PbCd4Se5 (Imm2) by GAM → mean atomic volume 33.6 Å³/atom
B$_{2}$NP (P$\bar{4}$m2), (110) biaxial strain, ε = +1.5% by mBEEF → mean atomic volume 8.7 Å³/atom
Pb2CdS3 (Immm), +4.5% biaxial strain in the (001) plane by DFT-PBEsol → mean atomic volume 25.0 Å³/atom
HfAu$_{3}$ (I4/mmm) by r²SCAN+SOC → mean atomic volume 17.9 Å³/atom
AlTlBi$_{2}$ (I$\bar{4}$2d) by PET-MAD-S 1.6 (machine-learned potential) → mean atomic volume 36.4 Å³/atom
Sc$_{2}$SbTe (R$\bar{3}$m) by rSCAN → mean atomic volume 25.6 Å³/atom
ordered Ga$_{0.5}$Al$_{0.5}$As (P2/m) by DFT-PBEsol → mean atomic volume 23.4 Å³/atom
BaLaAu$_{2}$Zn$_{2}$ (P$\bar{3}$m1) by DFT-PBEsol → mean atomic volume 24.6 Å³/atom
Sc3Co2Ga (P4/mmm) by DFT-r2SCAN → mean atomic volume 16.7 Å³/atom
BaAu$_{2}$B$_{2}$ (I4/mmm) by MACE-MPA-0 (machine-learned potential) → mean atomic volume 20.2 Å³/atom
CuAu-ordered In$_{0.5}$Ga$_{0.5}$P, +1% strain applied along the [001] axis by rVV10 → mean atomic volume 23.9 Å³/atom
delta′-dititanium nitride, (001) biaxial strain, ε = -1% by DFT-HSE06 → mean atomic volume 12.2 Å³/atom [experimental value: unstrained Ti2N (I41/amd): volume 12.58 Å³/atom (diffraction)]
InBi (P4/nmm) by PET-OMat-S (machine-learned potential) → mean atomic volume 31.4 Å³/atom [experimental value: volume 29.88 Å³/atom (diffraction)]
NiPtBr6 (R-3) by PET-OMat-S (machine-learned potential) (remark: not the ground state) → mean atomic volume 25.5 Å³/atom
LaTaN$_{2}$O (Pmc2$_{1}$) by WC → mean atomic volume 13.1 Å³/atom
ZnPd$_{2}$Al$_{4}$ (Cmmm) by r²SCAN+SOC → mean atomic volume 15.5 Å³/atom
HgCd$_{3}$S$_{2}$Te$_{2}$ (P3m1) by HSE12s → mean atomic volume 30.2 Å³/atom
ScAlB$_{4}$ (P6/mmm), (2+2) SL by DFT-PBEsol → mean atomic volume 9.1 Å³/atom
Sc$_{4}$RhIn (P4/mmm) by r²SCAN+D3(BJ) → mean atomic volume 20.8 Å³/atom
cassiterite (stannic oxide), +2.4% strain applied along the [001] axis by DFT-r2SCAN → mean atomic volume 12.2 Å³/atom [experimental value: unstrained SnO2 (P42/mnm): volume 11.91 Å³/atom (diffraction)]
PbHg4S5 (Imm2) by DFT-PBEsol → mean atomic volume 26.9 Å³/atom
Pd4AuSn (C2/m) by DFT-HSE06 → mean atomic volume 16.1 Å³/atom
Cd$_{4}$N$_{2}$BrI (R$\bar{3}$m) by r²SCAN+SOC → mean atomic volume 19.7 Å³/atom
HfScAg$_{8}$ (P4/m) by WC → mean atomic volume 17.3 Å³/atom